DFT results

## MoVTi2N2 (Imm2)
PET-OMAD-S (machine-learned potential) results
shear modulus (Hill average): 90.42 GPa
Young's modulus (Hill average): 235.4 GPa
Poisson's ratio (Hill average): 0.302
longitudinal speed of sound in a polycrystal: 7.037 km/s
transverse speed of sound in a polycrystal: 3.748 km/s
elastic Debye temperature: 550.2 K

## Al2PSb (P3m1)
LAK results
remark: doubtful: it includes the strain energy of another functional's geometry
formation energy: -0.37 eV/atom

## GaAl3O6 (R3), Hg substituting for Al (site 3 of 3), 1 in 12
PBEsol results
computed widest gap near the Fermi level: 2.736 eV
computed gap between filled and empty levels: 0.000 eV
experimental value: GaAl3O6 (alloy, R-3c): band gap 7.88 eV (film, XPS energy-loss onset)

## germanium-III, neutral single vacancy (VGe) (site 2 of 2), 24-atom simulation cell
HSE06 results
computed gap between filled and empty levels: 0.130 eV